Simulation summary

hybrid DFT (HSE06) run on cubic Li2PtAl [F-43m, cubic] finished: mean atomic volume = 14 Å³/atom; vs experiment: volume 13.47 Å³/atom (diffraction)
DFT (PBEsol) run on monoclinic Na2LiN9 [C2/m, monoclinic] finished: mean atomic volume = 13 Å³/atom
PET-MAD-S 1.6 (machine-learned potential) run on orthorhombic gallium(III) selenide finished: mean atomic volume = 25 Å³/atom; vs experiment: Ga2Se3 (Cc): volume 24.56 Å³/atom (diffraction)
r²SCAN+SOC run on hexagonal AgTi5 [P-6m2, hexagonal] finished: mean atomic volume = 17 Å³/atom
DFT (r2SCAN) run on rhombohedral MgTiN2 [R-3m, rhombohedral] finished: mean atomic volume = 10 Å³/atom
hybrid DFT (HSE06) run on tetragonal Ba2CrNbSO5 [I4mm, tetragonal] (remark: not the ground state) finished: mean atomic volume = 15 Å³/atom
hybrid DFT (HSE06) run on tetragonal CdHgTl2Cl2 [P-4m2, tetragonal] finished: mean atomic volume = 32 Å³/atom
LAK run on PtIn2 [Fm-3m], -2.4% biaxial strain in the (111) plane finished: mean atomic volume = 23 Å³/atom; vs experiment: unstrained PtIn2 (Fm-3m): volume 21.37 Å³/atom (diffraction)
hybrid DFT (HSE06) run on tetragonal Mn2Fe2Ni [I4mm, tetragonal], under uniaxial strain of +1% in the [001] direction finished: mean atomic volume = 14 Å³/atom
DFT (PBEsol) run on tetragonal Sc4SiSe3 [I4/mmm, tetragonal], under uniaxial strain of -1% in the [100] direction finished: mean atomic volume = 20 Å³/atom
DFT (r2SCAN) run on tetragonal ZnNiP [I4/mmm, tetragonal] finished: mean atomic volume = 13 Å³/atom
DFT (r2SCAN) run on rhombohedral ordered Ga0.5In0.5S [R-3m, rhombohedral] finished: mean atomic volume = 21 Å³/atom